First-principles data

* PtPdSi (F-43m), -1.5% uniaxial strain along [001]: PET-MAD-S 1.6 (machine-learned potential) lowest optical phonon at the zone centre (negative if imaginary) 167.2 cm⁻¹
* AlSnTi4W2 (R-3m): vdW-DF-C09 volume 16.3 Å³/atom
* rhombohedral Sb (R-3m), +0.5% uniaxial strain along [11-20]: DFT-PBE energy relative to the unstrained cell 0.156 meV/atom, uniaxial stress, positive in tension 0.305 GPa
* GeN2Sn (R-3m): optB88-vdW shear modulus (Hill average) 70.83 GPa, Young's modulus (Hill average) 179.4 GPa, elastic constant C11 253.7 GPa, elastic constant C12 82.57 GPa, elastic constant C13 68.32 GPa, elastic constant C33 212.4 GPa
* CuO (P63mc): DFT-r2SCAN elastic Debye temperature 282.9 K [expt.: CuO (C2/c): Debye temperature 390 K (calorimetric, low-temperature heat capacity)]
* Al3P2As (C2221): DFT-PBE (remark: doubtful: it includes the strain energy of another functional's geometry) energy relative to the I-4m2 order -1.827 meV/atom
* Si9Sn (I-4m2), using the GeSi9 cell parameters: PET-OMAD-S (machine-learned potential) shear modulus (Hill average) 41.22 GPa, Young's modulus (Hill average) 108.8 GPa, elastic constant C11 163.2 GPa, elastic constant C12 58.79 GPa, elastic constant C13 81.11 GPa, elastic constant C33 136.0 GPa
* F6FeNaRh (P42nm): DFT-r2SCAN largest spin moment on one atom 3.740 μB